CdZnTe2 [Pna21], -3.6% uniaxial strain along [001], other dimensions held
functional: BLYP+D3(BJ)
average electron effective mass: 0.08 m0

AgS2TaO7 [#63], (100) biaxial strain, ε = -1.6%
functional: r²SCAN+D3(BJ)
remark: doubtful
average electron effective mass: 2.04 m0

BaScGeF [#129]
functional: WC
average electron effective mass: 2.34 m0

CaAgTeF [#129], uniaxial strain ε = +0.5% along [001]
functional: AM05
average electron effective mass: 0.21 m0

CoAu3C6N6 [#162]
functional: r²SCAN
remark: doubtful: two programs disagree under PBEsol
average electron effective mass: 1.58 m0

SnZrTi2O8 [#89]
functional: GGA-PBEsol
average electron effective mass: 0.55 m0

SiH4 [I-43m], -1.6% biaxial strain in the (111) plane
functional: r²SCAN+rVV10
remark: doubtful
average electron effective mass: 0.81 m0

Lu2Si2O7 [C2/m], +2.25% shear strain between [001] and [010]
functional: r²SCAN+rVV10+SOC
average electron effective mass: 0.48 m0

Hg2Zn6S7Se [P3m1]
functional: r²SCAN
average electron effective mass: 0.16 m0

SiGe4C3 [#121], (100) biaxial strain, ε = +1.5%
functional: GGA-PBEsol
remark: doubtful: the gap is so narrow that the bands may be inverted
average electron effective mass: 0.15 m0

GeAs4S7 [#164]
functional: r²SCAN+rVV10
average electron effective mass: 0.24 m0

Al5InN6 [P2/m]
functional: GGA-PBEsol
remark: doubtful
average electron effective mass: 0.36 m0

C12H8AuN5O3 [#5]
functional: r²SCAN+rVV10
average electron effective mass: 5.31 m0

In2Sc3AlN6 [#6]
functional: HSE
average electron effective mass: 0.49 m0

Ba3Ti2O7 [#44], -3% equibiaxial strain in (010), other strain components zero
functional: r²SCAN
average electron effective mass: 0.65 m0

YAgSSe [#4]
functional: GGA-PBEsol
average electron effective mass: 0.40 m0

Sr3Bi2 [R-3c]
functional: GGA-PBEsol
average electron effective mass: 0.10 m0

V2MoO8 [#35], (010) biaxial strain, ε = -1%
functional: GGA-PBEsol
average electron effective mass: 0.90 m0

MgCu2SiSSe3 [#8], +1.6% equibiaxial strain in (001), other strain components zero
functional: SCAN+rVV10
average electron effective mass: 0.17 m0

IGZO [#160], +1.5% equibiaxial strain in (10-10), other strain components zero
functional: mBJ
average electron effective mass: 0.32 m0
expt.: unstrained InGaZnO4 (R-3m): electron mass 0.2 m_e (Seebeck coefficient against carrier density)

K2PtF6 [P-3m1]
functional: LDA
remark: doubtful
average electron effective mass: 2.90 m0

C2Cl4N3P [#63], (001) biaxial strain, ε = +1%
functional: SCAN+rVV10
remark: doubtful
average electron effective mass: 5.16 m0

Al5GaP5As [#25], sheared by +4.5% between the [001] and [010] axes
functional: HSE12s
average electron effective mass: 0.32 m0

oxygen [#12], under an applied pressure of 1.5 GPa
functional: r²SCAN
remark: doubtful
average electron effective mass: 1.24 m0